{"formula": "Li4Pd3Ag", "sg": "P-6m2", "xc": "r2SCAN meta-GGA", "volume [Å³/atom]": 14}
{"formula": "Lu6UO12", "sg": "R-3", "xc": "r2SCAN meta-GGA", "volume [Å³/atom]": 13}
{"formula": "TlH2SCl", "sg": "Pmma", "xc": "r²SCAN+rVV10", "volume [Å³/atom]": 23}
{"formula": "SrPbZnI6", "sg": "P1", "xc": "r²SCAN+rVV10", "volume [Å³/atom]": 42}
{"formula": "FeRu4Os", "sg": "P-6m2", "xc": "r2SCAN meta-GGA", "volume [Å³/atom]": 13}
{"formula": "Zr5SiBi3", "sg": "P63/mcm", "xc": "r²SCAN+rVV10", "volume [Å³/atom]": 22}
{"formula": "Ba2TiOF6", "sg": "Cc", "observed": "volume = 15.49 Å³/atom (diffraction)", "xc": "r2SCAN meta-GGA", "volume [Å³/atom]": 15}
{"formula": "NaInBi2", "sg": "P4/mmm", "xc": "r2SCAN meta-GGA", "volume [Å³/atom]": 29}
{"formula": "Ga(NH3)F3", "sg": "Aem2", "observed": "volume = 9.14 Å³/atom (diffraction)", "xc": "r²SCAN+rVV10", "volume [Å³/atom]": 9}
{"formula": "Cs2BiReO6", "sg": "C2/c", "xc": "r2SCAN meta-GGA", "volume [Å³/atom]": 23}
{"formula": "ordered Mg0.5Zn1.5TiO4", "sg": "C2/c", "xc": "PBE0", "volume [Å³/atom]": 11}
{"formula": "Mg2IrH2", "sg": "Cmcm", "xc": "DFT (PBEsol)", "volume [Å³/atom]": 13}
{"formula": "CsHgScI6", "sg": "R3", "xc": "r²SCAN+rVV10", "volume [Å³/atom]": 44}
{"formula": "TiFeB", "sg": "P-62m", "xc": "r2SCAN meta-GGA", "volume [Å³/atom]": 10}
{"formula": "stillwellite-type strontium borophosphate", "observed": "volume = 11.75 Å³/atom (diffraction)", "xc": "r²SCAN+rVV10", "volume [Å³/atom]": 11}
{"formula": "CaYAgS3", "sg": "R3m", "xc": "r2SCAN meta-GGA", "volume [Å³/atom]": 23}